Simulation summary

- Cd3Se2Te [P3m1], +1.5% (0001) biaxial strain: WC computed band gap Eg 0.20 eV
- KNaLiVS4 [I-4]: GGA-PBEsol (remark: without LO-TO splitting) highest-frequency Γ mode without LO–TO splitting 468 cm^-1
- ScPdNiGa [F-43m]: r²SCAN ρ 7.851 g/cm^3, avg. NN distance rNN 2.679 Å, length of lattice vector a 6.186 Å, average nearest-neighbor distance at the 8-coordinate Sc site 2.679 Å
- YSc2InN [P4/mmm], [110] axis strained uniaxially by +1.5%: HSE average DOS within approximately ±0.2 eV of the Fermi level 0.406 states/eV per atom, E(ε) − E(0) 2.956 meV per atom, uniaxial tensile stress (negative in compression) 3.239 GPa
- wolframite-type NiMoO4, -3% (001) biaxial strain: r²SCAN+rVV10 (remark: not the ground state) maximum spin magnetic moment on a single atom 1.609 Bohr magnetons, E(ε) − E(0) 18.04 meV per atom, mean in-plane normal stress in the tension-positive convention -9.604 GPa [lab value: unstrained NiMoO4 (C2/m): ordered moment = 1.62 μB (for Ni, 1.5 K, neutron powder diffraction)]
- MgCd3SeTe3 [Pmm2]: evGW0@r²SCAN computed smallest direct gap 2.018 eV
- CdHgZn5Se7 [R3m]: r²SCAN+D4 average volume per atom 24.2 Å³ per atom
- SrScZn2Ga2 [P-3m1], keeping the SrYZn2Ga2 lattice: r²SCAN phonon contribution to the basal-plane electrical resistivity at room temperature 25.32 μΩ-cm, phonon-limited resistivity along the c axis at room temperature 51.31 μΩ-cm, electron-phonon coupling strength λ 0.374, electronic mean free path at room temperature 7.597 nm